Computed values

Within PBEsol, half-Heusler MgPtSb is found to have a calculated bandgap energy of 0.00 eV. hcp rhenium (space group No. 194) ((0001) plane strained biaxially by +1.5%, remaining dimensions unchanged) was studied in PBEsol (remark: doubtful), where its average Fermi velocity equals 4.750 10⁵ m/s. Pb2BiVO6 (space group P4/mmm) was studied in PBE (remark: not the ground state), where its total magnetic moment per atom equals 0.10 Bohr magnetons per atom. Fe2CoPd (space group No. 123) (-1% isotropic strain within the (001) plane) was studied in EAM (force field), where its mean atomic volume equals 12.4 Å³ per atom. defect chalcopyrite ZnGa2Se4 (space group I-4) was studied in PBE+D3(BJ), where its electron band mass equals 0.14 m_0. SiTi (space group Fm-3m) (-1.5% biaxial strain in the (001) plane) was studied in LDA, where its D(EF) equals 0.280 states/eV per atom, its average Fermi velocity equals 3.417 10⁵ m/s, its strain energy equals 7.561 meV per atom and its mean in-plane stress (negative in compression) equals -5.414 GPa. Within PBEsol, TaPbSe2 (space group No. 187) (uniaxially strained by -2% along [11-20]) is found to have a mean density of states in a window of roughly ±0.2 eV centred on EF of 0.408 states/eV per atom, an average Fermi velocity of 5.130 10⁵ m/s and a σ (uniaxial, tension positive) of -2.541 GPa. Within PBE+U, NaV5Nb4O18 (space group No. 8) is found to have a largest local magnetic moment (spin contribution) of 1.890 μ_B. Within PBEsol, Sc6InN7 (space group R-3m) (-2% biaxial strain in the (0001) plane) is found to have a mean atomic volume of 11.0 Å³ per atom. Within PBE, fluorite-type PtSn2 (space group No. 225) is found to have a mean atomic volume of 23.8 Å³ per atom. Experimentally, it has a volume of 22.19 Å³/atom (diffraction). In3AlN4 (space group Pm) (+3% biaxial strain in the (001) plane, other dimensions held) was studied in PET-OMAD-S (machine-learned potential), where its strain energy equals 24.66 meV per atom and its mean in-plane stress (negative in compression) equals 8.755 GPa. Pd4GeSi (space group No. 187) (at 4.5 gigapascals) was studied in PBE, where its mean density of states in a window of roughly ±0.2 eV centred on EF equals 0.491 states/eV per atom. zinc-blende GaN (space group F-43m) was studied in GW (G0W0@PBE), where its calculated lowest direct bandgap equals 2.338 eV. In the lab, it shows a band gap of 3.3 eV (zincblende, extrapolated to 0 K). Rb2SeCl3I3 (space group No. 160) (at 2 gigapascals) was studied in LDA, where its calculated lowest direct bandgap equals 1.067 eV. Within PET-OMat-S (machine-learned potential), KCuWN2 (space group No. 115) is found to have a formation energy of 0.13 eV per atom. Within HSE06@PBE, In2Al3P2As3 (space group Cm) is found to have a calculated lowest direct bandgap of 1.789 eV.